Simulation summary

V6Si5 in Ibam, no. 72; r²SCAN; V/N: 12.9 Å³/atom [experimental value: volume = 13.22 Å³/atom (diffraction)]
Mg4Hf3Zr9C3N13 in R3m; r²SCAN; V/N: 11.8 Å³/atom
CsGa2Al2Sb3Te2 in P-4m2, no. 115; r2SCAN+rVV10; net spin moment: 0.00 Bohr magnetons per atom
YTe (yttrium monotelluride) in Cmcm, no. 63; r²SCAN; elastic shear modulus: 28 GPa; Young's modulus E: 72 GPa
HgTa3O7F3 in Amm2, no. 38; HSE; theoretical bandgap energy: 1.90 eV
AgHg2AlTe4 in I-4; r²SCAN; net spin moment: 0.00 Bohr magnetons per atom
Co3Te4I2 in P-3m1, no. 164; r2SCAN+D4; V/N: 24.4 Å³/atom
Sr2LuTaN4 in P2/c, no. 13; HSE; enthalpy of formation: -1.23 eV/atom
WO3 (tungsten(VI) oxide) in P21/c, no. 14, (110) facet; r2SCAN+U; γ_surf: 0.62 J m⁻²
ScNi2B2C (scandium nickel borocarbide) in I4/mmm, no. 139; anisotropic Eliashberg theory in r2SCAN; anisotropic Eliashberg T_c (r2SCAN): 24.2 K [experimental value: superconducting temperature = 15 K (approximate; metastable phase quenched from high temperature)]
ZrRuTe in F-43m, temperature: 300; Boltzmann equation in r2SCAN; BTE-calculated mean phonon thermal conductivity κ_ph at 300 K using the r²SCAN functional: 18.35 W/mK; smallest eigenvalue of the κ_L tensor at 300 K (r2SCAN-BTE): 18.35 W/mK; ratio of maximum to minimum directional lattice thermal conductivity at 300 K from the Boltzmann transport equation with the r2SCAN functional: 1.00; r2SCAN BTE mode-averaged phonon linewidth normalized by frequency at 300 K: 0.34 %; relative coherence contribution to the lattice thermal conductivity at 300 K (BTE, r2SCAN): 0.50 %
Hf2Al5Si in P-4m2; r²SCAN; ρ_calc: 6.54 g/cm³; formation energy with respect to competing phases: 11 meV/atom; cohesive energy (E_coh): 4.84 eV/atom; N(E_F): 0.17 per eV per atom